At the r2SCAN level, intermetallic CoPt3 (C2/m) (+1.2% equibiaxial strain in (001)) shows a cell volume per atom of 14.6 A^3/atom. Experimentally, unstrained CoPt3 (Pm-3m) has a volume of 14.06 Å³/atom (diffraction).

At the r2SCAN level, HfZr2TiO8 (P-42m) shows a cell volume per atom of 10.8 A^3/atom.

According to rVV10, ordered BCl1.5I1.5 (Pm) (at 3 GPa) has a cell volume per atom of 26.8 A^3/atom.

At the MACE-MPA-0 (machine-learned potential) level, the thallium lithium iodide Tl2Li3I5 (C2/m) shows a cell volume per atom of 35.8 A^3/atom.

According to r2SCAN, intermetallic MoCo2 (Cmcm) (at 20 GPa) has a cell volume per atom of 11.0 A^3/atom.

According to TM, the calcium oxide CaO2 (Cmcm) (remark: doubtful: it relaxed to a cell whose proportions differ from the given one's by over 8%) has a cell volume per atom of 13.8 A^3/atom.

At the PET-OMat-S (machine-learned potential) level, As2B4PSb (Pmm2) (-0.5% equibiaxial strain in (100)) shows a cell volume per atom of 14.3 A^3/atom.

At the HSE06 level, intermetallic Sr2Ag3AuAl6 (P-6m2) shows a cell volume per atom of 20.3 A^3/atom.

At the HSE12s+SOC level, intermetallic Pt3Rh (Pm-3m) (at 6 GPa) shows a cell volume per atom of 14.4 A^3/atom.

At the MACE-MPA-0 (machine-learned potential) level, α′-CoFe (+2.4% equibiaxial strain in (110)) shows a cell volume per atom of 12.0 A^3/atom. Experimentally, unstrained CoFe (Pm-3m) has a volume of 11.66 Å³/atom (diffraction).

At the PBEsol level, PbS3TeZn3 (Pm) shows a cell volume per atom of 23.7 A^3/atom.

According to MACE-MPA-0 (machine-learned potential), the cesium nickel cobalt sulfide Cs2Ni2CoS4 (Fmmm) (remark: doubtful: it relaxed to a cell whose proportions differ from the given one's by over 8%) has a cell volume per atom of 26.8 A^3/atom.